## PaCo4B in P6/mmm
r2SCAN results
remark: the magnetic order is undecided
magnetic moment: 0.40 μB per atom

## Cs3Ti12Al2Sb6 in C2/m
r2SCAN+rVV10 results
theoretical density: 5.21 g/cm3
formation energy with respect to competing phases: 141 meV per atom
E_coh per atom: 4.16 eV atom⁻¹
DOS at the Fermi level: 0.57 per eV per atom

## Zr5C3S2 in R-3m, (01-18) surface
r2SCAN results
surface energy γ: 1.97 J/m2

## (101) Ta2Mo16H3Te24 surface in P-1
r2SCAN results
surface energy γ: 0.38 J/m2

## reidite-type hafnium(IV) silicate
HSEsol results
average volume per atom: 9.5 Å^3/atom
measured: HfSiO4 (I41/amd): volume 10.73 Å³/atom (diffraction)

## orpiment (arsenious sulfide) in P21/c, As antisite on the S site
r2SCAN+rVV10, against HSE06's band edges results
donor level below the CBM: 1.97 eV
defect acceptor level above the valence band edge: 1.37 eV
deepest defect energy level (above the VBM or below the CBM, whichever is closer): 1.35 eV
defect emission peak energy: 1.13 eV
classical capture barrier height in the configuration coordinate diagram: 1.29 eV

## MgBeAl4Si2N8 in Pm
r2SCAN results
enthalpy of formation: -1.48 eV atom⁻¹

## Sc3Al5O12 in Ia-3d, H interstitial
r2SCAN results
remark: may include the filling of a band
binding energy of a single interstitial H atom: -2.57 eV

## AgGePH3I2Br in Cc
HSE06 results
computed E_g^dir: 2.65 eV
theoretical density: 3.55 g/cm3

## TlScHf2S6 in P-31m
HSE06 results
computed bandgap: 2.11 eV

## Ca8La8MnFe8Ta7O48 in P1
r2SCAN+U results
average volume per atom: 12.5 Å^3/atom

## La4Mo3O12 in P-1
r2SCAN+U results
enthalpy of formation: -3.01 eV atom⁻¹

## ScTiRh2SbTe in P-4m2
r2SCAN results
modulus of rigidity (G): 56 GPa
Young's modulus E: 147 GPa

## NiFe2O4 in P4122
r2SCAN+U results
computed E_g^dir: 2.45 eV

## Sn3Ge(HPO3)4 in P1
r2SCAN results
enthalpy of formation: -1.60 eV atom⁻¹

## VFe4Co3 in R-3m
r2SCAN results
theoretical density: 8.03 g/cm3
formation energy with respect to competing phases: 67 meV per atom
E_coh per atom: 4.82 eV atom⁻¹
DOS at the Fermi level: 0.44 per eV per atom

## LiCu6O8 in Fm-3m
r2SCAN results
enthalpy of formation: -0.80 eV atom⁻¹

## (02-21) strontium metatantalate surface in R32
r2SCAN results
surface energy γ: 1.04 J/m2

## Co5Ir2 in C2/m
r2SCAN results
magnetic moment: 1.66 μB per atom

## Ac2TeSe in I41/amd
r2SCAN+rVV10 results
computed bandgap: 0.00 eV

## Mg3TeSe2 in Imm2
HSE06 results
computed bandgap: 2.95 eV

## ZrIrP in Pnma
r2SCAN results
magnetic moment: 0.00 μB per atom

## Ti5Al3Bi in I4/mmm
r2SCAN results
highest magnetic moment on any atom: 0.94 μB
saturation magnetization: 0.00 T
abs(P(E_F)): 0.00 %
energy change from FM to the most stable non-FM ordering: -52 meV per magnetic atom

## Ac4TeSeS4 in P-3m1
r2SCAN+rVV10 results
average volume per atom: 31.8 Å^3/atom